Calculated properties

formula & space group & theory & remark & result & experiment \\
\hline
orthorhombic Cs2SO4 & - & HSE06+D3 & - & lattice constant a 8.155 Å; lattice constant b 6.201 Å; lattice constant c 10.862 Å & a = 6.26 Å (oP28, on the paper's own axes) \\
pyrite-type RhSe2 & Pa-3 & vdW-DF2 & - & spin moment of Rh 0.00 μB & - \\
CsSbSe2 & No. 14 & r²SCAN & - & volume 37.0 Å³/atom & volume = 35.65 Å³/atom (diffraction) \\
Pt3Er & No. 221 & GGA-PBE & - & lattice constant a 4.099 Å & a = 4.05 Å (ordered Cu3Au type) \\
L12 LaPd3 & Pm-3m & PET-OMATPES (a learned potential that was trained on r2SCAN), at its own relaxed structure and not DFT's & - & energy of formation -0.83 eV/atom & - \\
α-W2YbKO8 & - & HSE06+D3 & - & energy of formation -2.52 eV/atom & - \\
RbFeMo2O8 & P-3m1 & HSE06+D3 & D3 may have made this false & volume 17.0 Å³/atom & - \\
orthoferrite FeYbO3 & - & B3LYP & in its own antiferromagnetic order & net moment 0.00 μB/atom & saturation moment per atom = 0.009 μB (orthoferrite, in a saturating field, weak ferromagnetic moment of canted antiferromagnet) \\
rhombohedral Bi2Te3 & - & revTPSS & - & longitudinal speed of sound 2.46 km/s; transverse speed of sound 1.46 km/s; Debye temperature 142 K & longitudinal speed of sound = 2.8 km/s (polycrystal, 300 K, resonant ultrasound), transverse speed of sound = 1.55 km/s (polycrystal, 300 K, resonant ultrasound), Debye temperature = 165 K (from elastic constants, ultrasound) \\
NbSe3 & No. 11 & SCAN & - & energy of formation -0.75 eV/atom & - \\
bcc K & - & RPBE & - & bulk modulus 3 GPa & bulk modulus = 3.33 GPa (cubic, 298 K) \\
BiSeI & Pnma & BEEF-vdW & - & lattice constant a 9.168 Å; lattice constant b 4.318 Å; lattice constant c 11.504 Å & a = 8.697, b = 4.221, c = 10.574 Å (293 K, diffraction, on the paper's own axes) \\
spinel Fe2MnO4 & - & rev-vdW-DF2 & - & elastic constant C33 202 GPa; elastic constant C44 65.1 GPa; elastic constant C66 65.1 GPa & - \\
antifluorite Be2C & - & GGA-PBE & - & elastic constant C33 572 GPa; elastic constant C44 203 GPa; elastic constant C66 203 GPa & - \\
gamma′-Fe4N & No. 221 & rev-vdW-DF2 & - & lattice constant a 3.762 Å & a = 3.79 Å (γ', N-rich limit, 5.71 mass% N) \\
kotoite-type Ni3B2O6 & - & r2SCAN+rVV10 & - & lattice constant a 4.440 Å; lattice constant b 5.375 Å; lattice constant c 8.247 Å & a = 4.459, b = 5.396, c = 8.297 Å (diffraction, on the paper's own axes) \\